crystal	space group	system	theory	remark	result	experiment
trigonal Zn$_{4}$Ge$_{4}$Te$_{3}$Se	P3m1, #156	-	PBEsol	-	electronic DOS in a window of about ±0.4 eV centered on the Fermi energy 0.374 states/eV per atom; highest Gamma-point phonon wavenumber of the calculated cell 164.5 cm^-1	-
hexagonal CaC$_{6}$	P6$_{3}$/mmc, #194	-	PBEsol	-	electronic DOS in a window of about ±0.4 eV centered on the Fermi energy 0.198 states/eV per atom	-
hexagonal CrSnO$_{2}$	P6$_{3}$/mmc, #194	Bi$_\text{Sn}$, 1 out of 8	PBEsol+DMFT	-	largest screened d-shell local moment in the paramagnetic phase 2.944 Bohr magnetons; largest instantaneous d-electron local moment 3.080 Bohr magnetons	-
orthorhombic WMo$_{3}$Cu$_{2}$Al$_{10}$	Cmmm, #65	neutral W$_\text{Mo}$ (next to 12 Al), calculated in a cell of 32 atoms	r2SCAN	-	average outward displacement of the defect's nearest neighbors 0.000 angstrom; max. displacement of host atoms 0.007 angstrom	-
hexagonal Ti$_{6}$PtTe$_{2}$	P-62m, #189	-	r2SCAN	-	electronic DOS in a window of about ±0.2 eV centered on the Fermi energy 0.633 states/eV per atom	-
rhombohedral InGa$_{6}$N$_{7}$	R3, #146	neutral Vac$_\text{N}$ (site 3 of 3), calculated in a cell of 28 atoms	HSE06	-	calculated max. energy gap near E$_{F}$ 2.498 eV; calculated HOMO-LUMO gap 0.000 eV	-
hexagonal Sc$_{3}$Ir$_{2}$CoSn$_{3}$	P-62m, #189	neutral Sn$_\text{Ir}$, calculated in a cell of 27 atoms	PBEsol	doubtful	electronic DOS in a window of about ±0.4 eV centered on the Fermi energy 0.338 states/eV per atom	-
triclinic TiN$_{3}$Cl$_{3}$	P-1, #2	-	r2SCAN+D3(BJ)	doubtful	lattice constant b 6.618 angstrom	-
monoclinic YNi$_{4}$Zn$_{8}$	C2/m, #12	-	optPBE-vdW	-	electronic DOS in a window of about ±0.4 eV centered on the Fermi energy 0.520 states/eV per atom	-
(110)-oriented tetragonal ScAg$_{2}$Zn surface	P4mm, #99	7.0 Å slab	r2SCAN+D3(BJ)	-	surface energy per unit area 1.4 J m-2	-
(010)-oriented orthorhombic BaNiGe surface	Pnma, #62	4.2 Å slab	HSE06	-	calculated E$_{gap}$ 0.6 eV	-
rhombohedral Cd$_{7}$Se$_{2}$Te$_{5}$	R3m, #160	Hg$_\text{Cd}$ (site 4 of 7), 1 out of 21	MS1	-	calculated max. energy gap near E$_{F}$ 0.403 eV; calculated HOMO-LUMO gap 0.403 eV	Cd7Se2Te5 (alloy, F-43m): band gap = 1.39 eV (film, 295 K, band-edge)